DFT results

Within r²SCAN, Y2MgTlPb2 (Immm) is found to have a total magnetic moment per atom of 0.00 Bohr magnetons per atom.
Within phonons alone in r²SCAN, at 300 K, tetragonal Pd₄Cu₃In (I4/mmm) is found to have an electronic mean free path ℓ at room temperature calculated with r²SCAN of 39.8 nm.
tetragonal SrZn₂As₂ (I4/mmm) (no spin) was studied in r²SCAN, where its calculated band gap equals 0.42 eV.
Within r²SCAN, cubic PtGeTe (P2₁3) is found to have an E_f of -0.48 eV atom⁻¹.
tetragonal LaCd₂SbO₆ (P4₂/n) was studied in r²SCAN, where its highest hole effective mass in any crystal direction equals 4.54 mₑ, its energy separation to the next band at the valence band maximum equals 0.29 eV, its minimum CB to CB+1 separation ΔE_min around the CBM equals 2.47 eV, its closest approach in energy of the top valence band to the next lower band around the VBM equals 0.05 eV, its splitting between the spin-up and spin-down conduction band minima equals 0.00 eV and its splitting between the spin-up and spin-down valence band maxima equals 0.00 eV.
Within r²SCAN+rVV10, cubic Li₉Br₇Cl₂ (Fm-3m) is found to have an average volume per atom of 19.3 Å³/atom.
Within HSE06, tetragonal Sb₄O₅ (I-4m2) is found to have a calculated smallest direct gap of 3.08 eV.
Within r²SCAN+rVV10, hexagonal NaMgSn (P6₃/mmc) is found to have a width of the transparency window above the lowest plasmon of 0.00 eV, a width of the energy window where the principal components of Re ε differ in sign of 0.00 eV, a metric chroma (C*) of 9, a L* of 75, a CIELAB red–green component of 4 and a colour coordinate b* of -8.
Within PBEsol, for the best-conducting or the mean polarisation, tetragonal BaRu₂Sb₂ (I4/mmm) (wavelength: 633, thickness: 10) (remark: above a zero of ε1 at 1.29 eV that is too damped to count) is found to have an E_pl of the lowest plasmon mode (best-conducting or average polarization) of 11.37 eV.
Within r²SCAN, orthorhombic Ba₂HfTiO₆ (Amm2) is found to have an E_f of -3.53 eV atom⁻¹.
orthorhombic PaO(IO₄) (P2₁2₁2₁) was studied in r²SCAN, where its optical permittivity ε_opt equals 5.36, its lowest zone-centre optical mode frequency equals 50 cm-1, its highest phonon frequency at Γ with the non-analytical term correction equals 815 cm-1, its average frequency of the IR-active modes equals 113 cm-1 and its lattice contribution to the static permittivity equals 39.7.
TiTe3 (P21/m) was studied in r²SCAN+rVV10, for the best-conducting or the mean polarisation, where its E_pl of the lowest plasmon mode (best-conducting or average polarization) equals 17.38 eV.
rhombohedral SrPb₃GeSe₅ (R3m) was studied in r²SCAN+rVV10, where its average volume per atom equals 27.9 Å³/atom.
trigonal Tb₆MgO₆Cl₈ (P-3m1) (temperature: 300) was studied in r²SCAN+rVV10, where its maximum directional lattice thermal conductivity at room temperature from the Boltzmann transport equation with r2SCAN equals 15.64 W m⁻¹ K⁻¹, its mean κ_lat at room temperature with no phonon–isotope scattering (r2SCAN phonon BTE) equals 10.74 W m⁻¹ K⁻¹, its four-phonon scattering fraction for heat-carrying modes at room temperature from the Boltzmann transport equation with r2SCAN equals 5 % and its MFP below which phonons contribute 50% of κ_lat at room temperature (r²SCAN, BTE) equals 42.0 nm.
Within r²SCAN, SrZnNBr (Cmcm) is found to have an E_f of -1.21 eV atom⁻¹.
Within r²SCAN, monoclinic NaGaCr₂O₈ (C2/m) is found to have an E_f of -1.93 eV atom⁻¹.
Within r²SCAN, tetragonal K₄AgCl₅ (I4) is found to have an optical permittivity ε_opt of 2.57.
Experiment gives BaPt (P63/mmc) a volume of 30.01 Å³/atom (293 K, diffraction). Within r²SCAN+rVV10, orthorhombic BaPt (Cmcm) is found to have an average volume per atom of 28.9 Å³/atom.
Within HSE06, orthorhombic Mg₃MoN₄ (Pmn2₁) is found to have a calculated smallest direct gap of 4.33 eV.
tetragonal AgAuBr₄ (I4/mcm) was studied in r²SCAN, of the electrons alone, where its n equals 2.712 and its birefringence Δn equals 0.393.
Within GGA-PBEsol, Cr2CN (P-6m2) is found to have a total magnetic moment per atom of 0.00 Bohr magnetons per atom.
Within r²SCAN, cubic CaCr₂Al₂₀ (Fd-3m) (remark: the magnetic order is undecided) is found to have a total magnetic moment per atom of 0.14 Bohr magnetons per atom.
Within r²SCAN+rVV10, monoclinic LuYC₂Br₂ (Cm) is found to have a width of the transparency window above the lowest plasmon of 0.18 eV, a width of the energy window where the principal components of Re ε differ in sign of 2.18 eV, a metric chroma (C*) of 25, a L* of 64, a CIELAB red–green component of -4 and a colour coordinate b* of 24.
Within r²SCAN+rVV10, CsSrCl3 (Cmcm) is found to have a total magnetic moment per atom of 0.00 Bohr magnetons per atom.